Simulation summary

formula & symmetry & system & functional & remark & result & lab value \\
\hline
Ba₂ZrGeO₆ & P4/mmm & - & rigid-ion Morse (force field) & - & Hill-averaged shear modulus GH 101.9 GPa; Young's modulus E in the Hill approximation 258.1 GPa; second-order elastic constant C11 343.7 GPa; second-order elastic constant C12 103.4 GPa; second-order elastic constant C13 113.3 GPa; second-order elastic constant C33 311.3 GPa & - \\
ScGa₅B₂N₈ & P3m1 & - & DFT (PBEsol) & - & calculated smallest direct gap 2.248 eV & - \\
LaBi & P4/mmm & - & DFT (r2SCAN) & doubtful & D(E) averaged from about 0.2 eV below to about 0.2 eV above EF 0.395 states/eV per atom; mean magnitude of the group velocity on the Fermi surface 3.555 10⁵ m/s & - \\
LuNi₅ & P6/mmm & under uniaxial strain of +3% in the [0001] direction & DFT (PBEsol) & - & total magnetic moment per atom 0.23 μ_B/atom & - \\
Li6H2ClF3 & Cm & - & WC & doubtful: it includes the strain energy of another functional's geometry & formation energy from the elements -1.85 eV per atom & - \\
Hf₂Co₇ & C2/m & - & rMS-RPBEl & - & D(E) averaged from about 0.2 eV below to about 0.2 eV above EF 1.015 states/eV per atom; degree of spin polarisation around EF -53.78 %; max. atomic spin moment ms 1.526 Bohr magnetons & - \\
Zr₃W₂ & I4/mmm & under uniaxial strain of +0.8% in the [001] direction & r2SCAN+SOC & - & cell volume per atom 19.8 Å3/atom & - \\
ScPt6Ag & P4/mmm & - & DFT (PBEsol) & - & D(E) averaged from about 0.2 eV below to about 0.2 eV above EF 0.924 states/eV per atom; Hill-averaged shear modulus GH 88.86 GPa; Young's modulus E in the Hill approximation 236.4 GPa; second-order elastic constant C11 315.7 GPa; second-order elastic constant C12 192.7 GPa; second-order elastic constant C13 186.4 GPa & - \\
B₇N₃As₂Sb₂ & R3m & - & PET-MAD-S 1.6 (machine-learned potential) & without LO-TO splitting & highest optical phonon frequency at Γ 1171 cm⁻¹ & - \\
CdTiWO₆ & P-31c & - & DFT (PBEsol) & - & second-order elastic constant C13 77.72 GPa; second-order elastic constant C33 134.8 GPa; second-order elastic constant C44 40.65 GPa; Poisson's ratio (Voigt–Reuss–Hill average) 0.320; polycrystalline P-wave velocity 5.486 km/s; polycrystalline shear wave velocity 2.820 km/s & - \\
lead(II) metasilicate & Pmmn & keeping the PbCO₃ lattice & hybrid DFT (HSE06) & - & calculated bandgap energy 4.63 eV & - \\
mercury oxide & P6₃mc & - & MS-PBEl & - & cell volume per atom 18.2 Å3/atom & HgO (Imm2): volume 16.13 Å³/atom (diffraction) \\
wurtzite AlAs & P63mc & -2% uniaxial strain along [0001] & PET-MAD-S 1.6 (machine-learned potential) & - & cell volume per atom 22.7 Å3/atom & unstrained AlAs (F-43m): volume 22.67 Å³/atom (diffraction) \\
zinc telluride & P6₄22 & -1.2% (11-20) biaxial strain & hybrid DFT (HSE06) & - & cell volume per atom 25.7 Å3/atom & unstrained ZnTe (F-43m): volume 28.22 Å³/atom (diffraction) \\
Ta3Pt2Ni & P21/m & - & TM & - & calculated bandgap energy 0.00 eV & - \\
C6H2B2Cl2O4 & P-1 & at 4 GPa & r2SCAN+D3(BJ) & without LO-TO splitting & highest optical phonon frequency at Γ 3303 cm⁻¹ & - \\